Formula  Symmetry  System  experiment  Theory  Remark  Result
Ti2N2O  Cmc21  +2% uniaxial strain along [100]  -  PBEsol  -  cell volume per atom 16 Å^3/atom
Ta3VO10  Amm2  +0.8% biaxial strain in the (001) plane  -  PET-OMAD-S (machine-learned potential)  -  total energy per atom referenced to zero strain 1.113 meV/atom; average in-plane stress (σxx + σyy)/2 (tensile > 0) 1.363 GPa
HfTi4C2N3  R3m  -1% biaxial strain in the (0001) plane  -  PBEsol  -  density of states within about 0.2 eV of the Fermi energy 0.281 states/eV per atom; total energy per atom referenced to zero strain 3.858 meV/atom; average in-plane stress (σxx + σyy)/2 (tensile > 0) -6.093 GPa
Cr5FeSe3Te3  P3m1  -1.5% biaxial strain in the (0001) plane  -  PET-OMat-S (machine-learned potential)  -  total energy per atom referenced to zero strain 2.832 meV/atom; average in-plane stress (σxx + σyy)/2 (tensile > 0) -1.381 GPa
Fe5Pd3Pt2  R-3m  -  -  MACE-MPA-0 (machine-learned potential)  without LO-TO splitting  ω_max(Γ) 190 cm-1
BaPbTi2O6  I4mm  -0.8% biaxial strain in the (001) plane  -  PBEsol  -  cell volume per atom 13 Å^3/atom
RuCoAl2  Fm-3m  -  -  PBE  -  cell volume per atom 13 Å^3/atom
Ge3ZrO8  Cmmm  -  -  PBEsol  -  cell volume per atom 10 Å^3/atom
MgTiNi2Bi2  R3m  +2% biaxial strain in the (0001) plane  -  PBEsol  -  strain perpendicular to the (0001) plane -1.408 %
Al2O3  R3m  -  Al2O3 (R-3c): band gap 8.8 eV  GW (G0W0 from PBE)  -  calculated bandgap 6.4 eV
ZrO2  Pca21  +2.4% uniaxial strain along [100]  ZrO2 (Pca21): a = 5.26, b = 5.068, c = 5.077 Å (diffraction, on the paper's own axes); unstrained ZrO2 (baddeleyite, P21/c): density 5.7 g/cm³ (specific gravity)  r²SCAN  -  cell parameter a 5.415 angstrom; b-axis lattice constant 5.043 angstrom; c 5.082 angstrom; density 5.898 g/cm3; average nearest-neighbor distance 2.066 angstrom; minimum first-shell distance around Zr 2.036 angstrom
ZrS2  Pca21  -  ZrS2 (hexagonal, P-3m1): density 3.82 g/cm³ (298 K)  PBEsol  -  density 4.427 g/cm3; average nearest-neighbor distance 2.513 angstrom; cell parameter a 6.374 angstrom; b-axis lattice constant 6.012 angstrom; c 6.082 angstrom; d_avg (S site to first-shell neighbours) 2.603 angstrom
TiSiO4  P2  +1.5% biaxial strain in the (100) plane  -  B3LYP  -  calculated bandgap 5.9 eV
NiPdGeSi  Pm  -2% biaxial strain in the (100) plane  -  MACE-MPA-0 (machine-learned potential)  -  cell volume per atom 14 Å^3/atom
Ti2RuFe  P4/mmm  -  -  PBE  -  heat of formation -0.6 eV atom⁻¹
MoTe2  -  sheet  -  revPBE+SOC  -  min. optical phonon freq. at Γ (imag. as negative) 112.2 cm-1
In2GaAlS5O  Cm  -  -  SevenNet-l3i5 (machine-learned potential)  -  bulk modulus B 63 GPa
Sc2Ge2S5  P-3m1  -  -  rev-vdW-DF2  -  cell volume per atom 21 Å^3/atom
ordered W0.5Mo0.5Se2  P-6m2  +2% biaxial strain in the (0001) plane  -  rev-vdW-DF2  without LO-TO splitting  ω_max(Γ) 337 cm-1
hexagonal BaTiO3  -  -  BaTiO3 (P4mm): electron mass 6.5 m_e  PBE  -  conduction-band effective mass 0.70 m0
CaIrO3-type Ga2O3  Cmcm  -  -  SevenNet-0+D3(BJ) (machine-learned potential)  -  E − E(C2/m) 229.4 meV/atom
ordered Cd0.5Zn0.5S  R3m  -  -  HSE06  -  calculated minimum direct band gap 2.392 eV
AuBiF4  Cmmm  -  -  rev-vdW-DF2  doubtful  hole conductivity effective mass (directional harmonic mean) 2.758 m0
NbV3O8  C2/m  -  -  HSEsol  -  maximum spin magnetic moment on a single atom 1.118 Bohr magnetons